First-principles data

[PBEsol+DMFT] Pd7Pb (Fm-3m, cubic): long-time d-shell moment in the paramagnet (maximum over sites) = 0.081 μB, largest unscreened (instantaneous) d-shell local moment = 0.711 μB, mass enhancement m*/m = 1.139
[DFT (PBEsol)] CdZn6Se7 (R3m, rhombohedral), +1.5% biaxial strain in the (0001) plane, other dimensions held: CBM effective mass = 0.08 m0
[hybrid DFT (HSE06)] Cu2Pb2PBi3 (C2, monoclinic) (remark: doubtful: it includes the strain energy of another functional's geometry): enthalpy of formation = 0.16 eV atom⁻¹
[BLYP] YGe2 (P6/mmm), on the lattice of YSi2: DOS near EF (about ±0.2 eV) = 0.553 states/eV per atom, mean Fermi velocity ⟨vF⟩ = 6.696 10⁵ m/s
[GW (G₀W₀@PBEsol)] rhombohedral S (R-3, rhombohedral), -1.5% biaxial strain in the (11-20) plane: computed minimum direct energy gap = 3.821 eV, median photon energy hν for optical transitions = 7.794 eV
[rVV10] VNi2Se6 (C2/m): atomic volume = 20.8 Å³ per atom
[hybrid DFT (HSE06)] K2CdSiS4 (I-42m), on the lattice of Ag2CdSiS4: computed minimum direct energy gap = 3.463 eV
[r2SCAN+rVV10] PtIr3Ge2 (P-6m2) (remark: doubtful: it includes the strain energy of another functional's geometry): enthalpy of formation = -0.04 eV atom⁻¹
[MACE-MPA-0 (machine-learned potential)] MgNi2B2 (I4/mmm, tetragonal): atomic volume = 9.8 Å³ per atom
[DFT-LDA] Ba2ScAuS6 (Fm-3m, cubic) (remark: doubtful: it includes the strain energy of another functional's geometry): enthalpy of formation = -1.24 eV atom⁻¹
[N12] Rb2CuAgHfTe4 (C222), at 1 GPa: computed electronic band gap = 1.47 eV
[DFT (r2SCAN)] A15 Nb3Sn (Pm-3n, cubic): enthalpy of formation = -0.22 eV atom⁻¹; vs measured: NbSn0.3333 (alloy, Pm-3n): formation enthalpy -21.59 kJ/mol (298 K, Knudsen effusion mass spectrometry at high temperature)